Simulation summary

Compound & Space group & System & Functional & Result & expt. \\
\hline
Na2Mn2B2O7 & Cc & - & PBE+U & highest spin magnetic moment among all atomic sites 3.890 μB & - \\
MnNi & No. 38 & +1% uniaxial strain along [010] & DFT (LDA) & highest spin magnetic moment among all atomic sites 2.332 μB; energy relative to the unstrained structure 0.652 meV per atom; tension-positive uniaxial stress 1.623 GPa & - \\
Mg$_{2}$MnOsO$_{6}$ & No. 14 & - & DFT (r2SCAN) & highest spin magnetic moment among all atomic sites 3.810 μB & - \\
HgMnF$_{4}$ & No. 215 & on the lattice of InMnF4 & revPBE & highest spin magnetic moment among all atomic sites 4.454 μB & - \\
ErS$_{2}$ & No. 129 & - & LDA (VWN) & highest spin magnetic moment among all atomic sites 2.627 μB & - \\
Eu$_{2}$Cu$_{2}$RuP$_{4}$ & No. 72 & - & PBE+U & highest spin magnetic moment among all atomic sites 6.700 μB & - \\
Mn8Fe4B & Fd-3m & - & DFT (PBE) & highest spin magnetic moment among all atomic sites 2.620 μB & - \\
MnZnSe$_{2}$ & No. 156 & - & BLYP & highest spin magnetic moment among all atomic sites 4.298 μB & - \\
manganese tungsten oxide & No. 13 & spins alternating (001) planes & PBE+U & highest spin magnetic moment among all atomic sites 4.626 μB; energy relative to the FM-initialized state -8.76 meV per Mn atom & MnWO4 (wolframite, monoclinic P2/c): ordered moment = 4.5 μB (for Mn, 9 K, neutron diffraction) \\
HfNbTi$_{2}$O$_{8}$ & No. 21 & - & TPSS & highest spin magnetic moment among all atomic sites 0.296 μB & - \\
CuCrS2 & R3m & +2% biaxial strain in the (0001) plane & DFT (PBEsol) & highest spin magnetic moment among all atomic sites 2.845 μB; energy relative to the unstrained structure 5.867 meV per atom; mean in-plane normal stress in the tension-positive convention 3.100 GPa & unstrained CuCrS2 (R3m): ordered moment = 2.37 μB (for Cr, by neutron diffraction) \\
Cs2Ni3SnF12 & R-3m & - & DFT (r2SCAN) & highest spin magnetic moment among all atomic sites 1.760 μB & - \\